Computed values

Calculations on MgGeO2 (space group Pnma) with rev-vdW-DF2 yield a mass per unit volume of 3.916 g cm⁻³, an average nearest-neighbor distance of 1.919 Å, an a of 6.380 Å, a lattice parameter b of 3.397 Å, a lattice parameter c of 10.09 Å and a mean bond length between the Mg site and its 5 nearest neighbours of 2.054 Å.
With GGA-PBEsol, we obtain for Cu2CoTi (space group P4mm) (remark: without LO-TO splitting) an ω_max(Γ) of 294 cm-1.
Calculations on BiAlSn2O6 (space group Fm-3m) (at 6 GPa) with r²SCAN yield an average volume per atom of 12 A^3/atom.
When WN (P-6m2) is measured, the volume is 10.23 Å³/atom (diffraction). With GGA-PBE, we obtain for WN (space group P63mc) an average volume per atom of 12 A^3/atom.
With PET-OMat-S (machine-learned potential), we obtain for GaAlIn2O6 (space group R3) (-1% biaxial strain in the (0001) plane) an average volume per atom of 11 A^3/atom.
With HSEsol, we obtain for Ga3P2As (space group P3m1) a computed direct band gap of 2.087 eV.
With GGA-PBE, we obtain for Zn2InAl3O8 (space group Cm) (+2% uniaxial strain along [100]) an elastic strain energy of 3.083 meV/atom and a uniaxial normal stress (compression negative) of 4.784 GPa.
With HSE06@PBE, we obtain for BaCa2Sb2 (space group P-3m1) (on the lattice of BaCa2Bi2) a computed direct band gap of 2.201 eV.
Calculations on Hf3SiO8 (space group Immm) with HSE06@PBE yield a computed direct band gap of 4.610 eV.
Calculations on Hf3ZrO8 (space group Amm2) (+1.5% biaxial strain in the (010) plane) with HSE06@PBE yield a computed direct band gap of 6.451 eV.
Calculations on Tl2VCS (space group P-6m2) with GGA-PBE yield an electronic density of states near the Fermi level (within about 0.2 eV) of 0.552 states/eV per atom, a spin polarisation in the vicinity of the Fermi level of 68.74 % and a maximum atom-resolved spin moment of 0.959 μB.
Calculations on IrRhO4 (space group Cmmm) (+3.38% shear strain between [100] and [001]) with GGA-PBE yield an electronic density of states near the Fermi level (within about 0.2 eV) of 0.548 states/eV per atom, an elastic strain energy of 4.565 meV/atom and a shearing stress (τ) of 3.993 GPa.